compound  space group  case  functional  remark  result  experimental value
NaBaSrO<sub>6</sub>Cl  F-43m  -  PBE0@PBE  doubtful  calculated widest gap near the Fermi level 3.740 eV  -
WSeS  C2/m  neutral S-on-Se antisite (SSe) (site 1 of 2), 24-atom supercell  LDA  -  calculated widest gap near the Fermi level 0.863 eV; calculated gap between filled and empty levels 0.863 eV  WSeS (P3m1): optical gap = 1.89 eV (film, 1 layer, 4 K, reflectance contrast and photoluminescence)
W<sub>3</sub>MoSe<sub>8</sub>  P-6m2  -  HSE06@PBE  -  calculated widest gap near the Fermi level 1.382 eV; calculated gap between filled and empty levels 1.382 eV  -
GeSiO4  P21  neutral Si vacancy, 24-atom cell  PBEsol  -  calculated widest gap near the Fermi level 2.010 eV; calculated gap between filled and empty levels 1.065 eV  -
MgCdZn<sub>6</sub>O<sub>8</sub>  Cm  Al dopant on a Zn site (AlZn) (site 4 of 4), 16.7% Al substitution  r2SCAN  -  calculated widest gap near the Fermi level 1.417 eV; calculated gap between filled and empty levels 0.000 eV  -
MgZnSe2  R-3m  -  r2SCAN  -  calculated widest gap near the Fermi level 0.856 eV; calculated gap between filled and empty levels 0.856 eV  -
Zn3SSeTe  P3m1, trigonal  -  LDA  -  calculated widest gap near the Fermi level 0.380 eV; calculated gap between filled and empty levels 0.380 eV  -
Al<sub>5</sub>P<sub>4</sub>As  R3m  -  revPBE  -  calculated widest gap near the Fermi level 1.401 eV; calculated gap between filled and empty levels 1.401 eV  -
CsK<sub>3</sub>Cl<sub>4</sub>  C2/m  Rb dopant on a Cs site (RbCs), substitution level 1/4  PBE+D3(BJ)  -  calculated widest gap near the Fermi level 4.944 eV; calculated gap between filled and empty levels 4.944 eV  -
4H-SiC  P63mc  P substituting for C (site 1 of 2), 1 in 16  RPBE  -  calculated widest gap near the Fermi level 1.063 eV; calculated gap between filled and empty levels 0.000 eV  undoped SiC (4H, P63mc): band gap = 3.29 eV
Sc2In2GaN5  Cm  -  HSEsol  -  calculated widest gap near the Fermi level 2.712 eV; calculated gap between filled and empty levels 2.712 eV  -
arsenopyrite (FeAsS)  -  Sn dopant on an As site (SnAs), substitution level 1/12  r2SCAN  -  calculated widest gap near the Fermi level 0.391 eV; calculated gap between filled and empty levels 0.167 eV  undoped FeAsS (P21/c): band gap = 0.78 eV
2H-WS<sub>2</sub>  P6<sub>3</sub>/mmc  neutral O in an interstitial position (O<sub>i</sub>), 24-atom supercell  GFN1-xTB (tight binding)  doubtful: it relaxed to a cell whose proportions differ from the given one's by over 8%  calculated widest gap near the Fermi level 1.088 eV; calculated gap between filled and empty levels 1.088 eV  undoped WS2 (P63/mmc): band gap = 1.35 eV (indirect)
SnSSe  P3m1  -  HSE06  -  calculated widest gap near the Fermi level 1.271 eV; calculated gap between filled and empty levels 1.271 eV  SnSSe (alloy, P-3m1): band gap = 1.59 eV (nanostructure, diffuse reflectance)
K<sub>2</sub>Se<sub>3</sub>  Cc  -  LDA  -  calculated widest gap near the Fermi level 0.675 eV; calculated gap between filled and empty levels 0.675 eV  -
WMo<sub>2</sub>S<sub>6</sub>  -  neutral Mo-on-W antisite (MoW) in a sheet, 36-atom supercell  PBE  -  calculated widest gap near the Fermi level 1.761 eV; calculated gap between filled and empty levels 1.761 eV  -